Formula	Space group	System	Theory	B0 [GPa]	experiment
Ti	P6/mmm, hexagonal	at 12 gigapascals	GGA-PBEsol	160	Ti (P6/mmm) at ambient pressure: bulk modulus = 111 GPa (polycrystal, resonant ultrasound)
Ga2PAs	R-3m, rhombohedral	using the Al2PAs cell parameters	GGA-PBEsol	104	-
ZnCaSrN2	Cmcm, orthorhombic	-	PET-OMAD-S (machine-learned potential)	75	-
Na8S3O	Pm-3m, cubic	-	PET-OMAD-S (machine-learned potential)	31	-
C49-TiSi2	-	-	PET-OMAD-S (machine-learned potential)	133	TiSi2 (Fddd): bulk modulus = 148.9 GPa (single crystal, Hill average of Nakamura's measured elastic constants)
InBP2	R3m, rhombohedral	-	PET-OMAD-S (machine-learned potential)	88	-
AlB3N4	P-43m, cubic	-	GGA-PBEsol	316	-
Ge3C	P-4m2, tetragonal	-	GGA-PBEsol	102	-
wurtzite ZnO	P63mc	-1% biaxial strain in the (0001) plane	GGA-PBEsol	153	unstrained ZnO (P63mc): bulk modulus = 143.6 GPa (ultrasonics)
SnGe	Pmma, orthorhombic	-	GGA-PBEsol	52	-
B2 ScCu	Pm-3m	-	GGA-PBEsol	97	-
Ag2CuTi	P3m1	-	EAM (force field)	108	-